Formula	Symmetry	Case	Method	Result	lab value
Mo4S5Se3	P3m1	+2.4% biaxial strain in the (0001) plane, other dimensions held	PBE+D3(BJ)	calculated smallest direct gap 1.025 eV	-
rhombohedral ZnCl₂	R3̄m, no. 166	-	DFT (LDA)	calculated smallest direct gap 3.955 eV	-
tetragonal Ba₃PbHf₂O₉	P4/mmm, no. 123	-	HSE06@PBE	calculated smallest direct gap 2.651 eV	-
beta-quartz GeO2	P6222	-	PBE+D3(BJ)	calculated smallest direct gap 3.167 eV	GeO2 (rutile, P42/mnm): optical gap 5.35 eV (direct-allowed transition)
rhombohedral InGaZnO₄	R3m, no. 160	+2.4% biaxial strain in the (0001) plane	DFT-PBE	calculated smallest direct gap 1.243 eV	unstrained InGaZnO4 (R-3m): band gap 3.27 eV (powder, optical gap)
Al2PSb	P-4m2	-1.2% uniaxial strain along [100]	PW91	calculated smallest direct gap 0.585 eV	-
AlBN2	Pmmn	at 6 GPa	PBE0@PBE	calculated smallest direct gap 5.787 eV	-
monoclinic ordered CdSe₀.₂₅Te₀.₇₅	Cm, no. 8	+1.2% biaxial strain in the (100) plane	mBJ	calculated smallest direct gap 1.577 eV	-
Mg3Zn5SSe7	Pm	+1.5% biaxial strain in the (010) plane	PBE0@PBE	calculated smallest direct gap 3.115 eV	-
ScNiBi	F-43m	on the lattice of YNiBi	DFT-HSE06	calculated smallest direct gap 0.947 eV; largest spin moment on one atom 0.000 μB	-
tetragonal PdO	P4₂/mmc, no. 131	-	DFT-HSE06	calculated smallest direct gap 0.886 eV	band gap 1.0 eV
trigonal ordered Ge₀.₇₅Si₀.₂₅	P3m1, no. 156	-	B3PW91	calculated smallest direct gap 1.223 eV	-